When an antimony-for-mercury substitution (Sb_Hg) in HgCr2S4 (space group I4_1/amd, no. 141) (on 1 of 4 sublattice sites) is calculated with BLYP (remark: doubtful), the density of electronic states g(E) within roughly 0.4 eV on either side of the Fermi level is 0.179 states/eV per atom and the spin polarization near the Fermi level is -29.63 %. We ran DFT-PBEsol on α-TiO (space group C2/m, no. 12) and found that its heat of formation is -2.67 eV per atom. Measurements on it find a formation enthalpy of -519.61 kJ/mol, or -2.6927 eV/atom (s-A (low-temperature), 298 K). We ran MACE-MPA-0 (machine-learned potential) on beta-MoB2 (space group R-3m) and found that its cell volume per atom is 9.3 Å3/atom. Measurements on MoB2 (P6/mmm) find a volume of 8.27 Å³/atom (diffraction). When In2Ga3AlSb4As2 (space group Cm, no. 8) is calculated with r2SCAN+D4 (remark: doubtful: it includes the strain energy of another functional's geometry), the heat of formation is -0.23 eV per atom. We ran DFT-PBEsol on the (10-10) surface of wurtzite HgTe (space group P63mc) (8.0 Å film) and found that its ionization potential (IP) is 4.90 eV. When HgTe (F-43m) is measured, the ionisation energy is 5.5 eV (photoelectric threshold). We ran rVV10 on Ge3Sc6Sb6As2Te19 (space group P31m, no. 157) (long dopant–dopant distance) and found that its a is 7.359 angstrom, its unit-cell parameter c is 23.63 angstrom and its d_min(As–As) is 6.960 angstrom. When the Ti3AgS3(0001) surface (space group P6_3/mmc, no. 194) (4.5 Å thick film) is calculated with DFT (LDA), the density of electronic states g(E) within roughly 0.2 eV on either side of the Fermi level is 0.876 states/eV per atom. When Co3AlFe2 (space group P-3m1, no. 164) is calculated with MS2 (remark: doubtful: it includes the strain energy of another functional's geometry), the alloy formation enthalpy from the Pm-3m parent compounds CoFe and CoAl is -34.34 meV/atom.